{"compound": "ordered Ni2Ge0.5Si0.5", "space_group": "Pmn21", "system": "(100) surface plane, 7.5 Å thick", "method": "LDA", "density of states within about 0.2 eV of the Fermi energy [states/eV per atom]": 0.658}
{"compound": "HfZr2CN2", "space_group": "P-3m1", "system": "(10-10) surface plane, 5.6 Å thick", "method": "PBE", "density of states within about 0.2 eV of the Fermi energy [states/eV per atom]": 0.554}
{"compound": "titanium diantimonide (TiSb2)", "space_group": "I4/mcm", "system": "(101) surface plane, 6.5 Å thick", "method": "r2SCAN+SOC", "density of states within about 0.2 eV of the Fermi energy [states/eV per atom]": 0.510}
{"compound": "ordered In0.5Al0.5As0.5Sb0.5", "space_group": "P3m1", "method": "PBE", "remark": "doubtful", "density of states within about 0.2 eV of the Fermi energy [states/eV per atom]": 0.023}
{"compound": "Cr3TaCN3", "space_group": "P3m1", "system": "(11-20) surface plane, 5.5 Å thick", "method": "PBEsol", "remark": "doubtful", "density of states within about 0.2 eV of the Fermi energy [states/eV per atom]": 0.833}
{"compound": "C40 TaSi2", "space_group": "P6422", "system": "(0001) surface, 10.9 Å film", "method": "r2SCAN+rVV10", "density of states within about 0.2 eV of the Fermi energy [states/eV per atom]": 0.657}
{"compound": "Hf4AgCu", "space_group": "C2/m", "system": "(100) surface plane, 11.3 Å thick", "method": "PBEsol", "density of states within about 0.2 eV of the Fermi energy [states/eV per atom]": 1.577}
{"compound": "CoNiCu", "system": "slab model of the (100) surface, ~12 Å thick ({0001} of the parent hexagonal lattice), outermost Co replaced by Ir", "method": "PBEsol", "density of states within about 0.2 eV of the Fermi energy [states/eV per atom]": 1.029, "spin polarisation near the Fermi level [%]": -44.55, "highest spin moment of any atom [μ_B]": 1.659}
{"compound": "tetragonal rutile vanadium dioxide", "system": "(100) surface plane, 6.9 Å thick", "method": "LDA", "density of states within about 0.2 eV of the Fermi energy [states/eV per atom]": 0.491, "spin polarisation near the Fermi level [%]": 63.71, "highest spin moment of any atom [μ_B]": 1.364}
{"compound": "α-iron", "system": "(111) surface plane, 6.5 Å thick", "method": "PBEsol", "density of states within about 0.2 eV of the Fermi energy [states/eV per atom]": 1.109, "spin polarisation near the Fermi level [%]": -29.63, "highest spin moment of any atom [μ_B]": 2.900}
{"compound": "ordered PtGe0.5Si0.5", "space_group": "Pmc21", "method": "PBEsol", "density of states within about 0.2 eV of the Fermi energy [states/eV per atom]": 0.232}
{"compound": "CaMn2Ge2", "space_group": "I4/mmm", "experimental value": "ordered moment 2.67 μB (for Mn, 2 K, neutron powder diffraction)", "method": "PBEsol", "density of states within about 0.2 eV of the Fermi energy [states/eV per atom]": 0.574, "spin polarisation near the Fermi level [%]": -27.77, "highest spin moment of any atom [μ_B]": 2.112}